crystal  space group  case  functional  result  observed
N1 V1  F-43m  -  SevenNet-0 (machine-learned potential)  atomic volume 10.9 Å³/atom  N1 V1 (Fm-3m): volume 8.82 Å³/atom (293 K, diffraction)
Ge3 Si7  Imm2  -1.5% equibiaxial strain in (001)  PBE  hole effective mass m_h* harmonically averaged over directions 0.174 m₀; strain energy per atom 4.782 meV per atom; mean in-plane stress (negative in compression) -2.411 GPa  -